First-principles data

Sr2Sc2O5 (space group P4/mmm), -3% uniaxial strain along [100]; SCAN+rVV10; effective mass of electrons 0.74 m0
Mg2Cu3ZnS6 (space group P2/m); PET-OMAD-S (machine-learned potential); lowest zone-centre optic mode frequency (negative when imaginary) -25.61 1/cm
hexagonal IrCu$_{15}$ (space group P$\bar{6}$m2, no. 187); PBEsol; average DOS within approximately ±0.4 eV of the Fermi level 0.431 states/eV per atom; Hill shear modulus 55.51 GPa; VRH Young's modulus 150.8 GPa; elastic tensor component C$_{11}$ 255.5 GPa; elastic tensor component C$_{12}$ 162.1 GPa; elastic tensor component C$_{13}$ 116.1 GPa
Ba2CoZnN2 (space group Pmmm); PET-OMat-S (machine-learned potential); incompressibility 71 GPa
rhombohedral LiTiPb$_2$O$_6$ (space group R3, no. 146); r²SCAN; average DOS within approximately ±0.2 eV of the Fermi level 0.273 states/eV per atom
cubic Cs$_2$RbRhO$_6$ (space group Fm$\bar{3}$m, no. 225), +2% (001) biaxial strain; SevenNet-0 (machine-learned potential); average volume per atom 22.0 Å^3/atom
AgIn8 (space group I4/mmm), at 2 GPa; SCAN+rVV10; average DOS within approximately ±0.2 eV of the Fermi level 0.385 states/eV per atom
trigonal Zr$_2$TiSe$_3$Te$_3$ (space group P3m1, no. 156), external pressure of 4.5 GPa; r2SCAN+D3(BJ); dilatation ΔV/V -10.28 %
Nb2GaC MAX phase (space group P63/mmc), +1% uniaxial strain along [0001], other dimensions held; r²SCAN; mean nearest-neighbour distance 2.353 angstrom; shortest bond length from Ga to its first coordination sphere 2.844 angstrom; longest Ga–X distance (X = first-shell neighbor) 3.138 angstrom
triclinic ordered BaSn$_{0.25}$Ge$_{0.75}$O$_3$ (space group P1, no. 1), -2% (001) biaxial strain; HSE06; theoretical energy gap 4.70 eV
Cr2Ni3Ir3 (space group Fmmm); PBEsol; average volume per atom 12.2 Å^3/atom
triclinic ordered InAs$_{0.4}$P$_{0.4}$Sb$_{0.2}$ (space group P1, no. 1), P1 configuration, 67% heteroatomic pairs; r2SCANh; theoretical energy gap 0.86 eV
hexagonal NbRuCo (space group P6$_3$/mmc, no. 194); BEEF-vdW; average volume per atom 14.0 Å^3/atom
trigonal ordered Sc$_{0.25}$In$_{0.25}$Al$_{0.5}$N (space group P3m1, no. 156), uniaxial strain ε = -1% along [0001]; GW (G0W0@PBEsol); theoretical lowest direct band-gap energy E$_{dir}$ 2.866 eV
orthorhombic ordered Cd$_{0.4}$Mg$_{0.6}$S$_{0.6}$Se$_{0.4}$ (space group Imm2, no. 44), +0.8% (010) biaxial strain; r²SCAN; average volume per atom 25.2 Å^3/atom
Zr2SnSSe5 (space group Cm), +0.8% biaxial strain in the (001) plane; r2SCANh; theoretical lowest direct band-gap energy E$_{dir}$ 1.034 eV
monoclinic Cs$_2$PbZn$_2$S$_4$ (space group C2/m, no. 12), +1.6% (001) biaxial strain; LDA; harmonic mean of the directional hole effective masses 1.199 m0
monoclinic sulfur (space group C2/m, no. 12); rev-vdW-DF2; average volume per atom 23.3 Å^3/atom [expt.: S (Fddd): volume 25.52 Å³/atom (diffraction)]
C8H7ClO2Ru (space group P-1), at 2 GPa; HSE06+D3; average volume per atom 10.4 Å^3/atom
orthorhombic Nb$_2$Ru$_5$Ir (space group Pmmm, no. 47); PET-OMat-S (machine-learned potential); Hill shear modulus 127.0 GPa; VRH Young's modulus 327.5 GPa; Hill-averaged Poisson ratio 0.289; aggregate compressional wave velocity V$_P$ 5.897 km s⁻¹; transverse sound velocity v$_t$ of the polycrystalline aggregate 3.211 km s⁻¹; θ$_D$ from elastic constants 433.5 K
tetragonal Pd$_5$SnGe (space group P4/mmm, no. 123); PBEsol; theoretical energy gap 0.00 eV
tetragonal Ga$_2$AlP$_2$As (space group I4/mmm, no. 139); LDA; average DOS within approximately ±0.2 eV of the Fermi level 0.493 states/eV per atom
rhombohedral MnPtS$_2$ (space group R$\bar{3}$m, no. 166); PBEsol+SOC; net magnetic moment μ 0.47 μ_B/atom
NiAg2Mn2O6 (space group R-3); PBEsol (remark: not the ground state); average volume per atom 11.1 Å^3/atom
rhombohedral Ca$_3$Co$_2$O$_6$ (space group R$\bar{3}$c, no. 167); r²SCAN; theoretical band gap on the k-point mesh, which may exceed the true gap (0 if below 0.1 eV) 0.34 eV
Pb5SnSe3S3 (space group P4/mmm); SOGGA; incompressibility 59 GPa
Zn3N2 (space group R-3c); WC; theoretical energy gap 0.00 eV [expt.: Zn3N2 (anti-bixbyite, Ia-3): optical gap 1.49 eV (direct; sputtered polycrystalline film with about 5 at.% oxygen, Tauc plot)]
tetragonal CoIn$_3$ (space group P4$_2$/mnm, no. 136), +1.6% (100) biaxial strain; r²SCAN; theoretical energy gap 0.00 eV
rock-salt hafnium nitride (space group Fm$\bar{3}$m, no. 225), uniaxial strain ε = +1.2% along [111]; PBEsol; average DOS within approximately ±0.2 eV of the Fermi level 0.304 states/eV per atom; mean Fermi speed 10.78 10⁵ m/s; elastic strain energy 1.525 meV atom⁻¹; longitudinal stress in uniaxial tension (+) or compression (−) 3.849 GPa
Cd2Ge3O8 (space group C2/m); PBEsol; average volume per atom 11.5 Å^3/atom
trigonal BaYZn$_2$Ga$_2$ (space group P$\bar{3}$m1, no. 164); SevenNet-l3i5 (machine-learned potential); elastic tensor component C$_{44}$ 11.38 GPa; Hill-averaged Poisson ratio 0.336; aggregate compressional wave velocity V$_P$ 3.431 km s⁻¹; transverse sound velocity v$_t$ of the polycrystalline aggregate 1.706 km s⁻¹; θ$_D$ from elastic constants 195.8 K
NaInSnTe4 (space group I-4); HSE06; theoretical lowest direct band-gap energy E$_{dir}$ 2.197 eV; harmonic mean of the directional hole effective masses 1.124 m0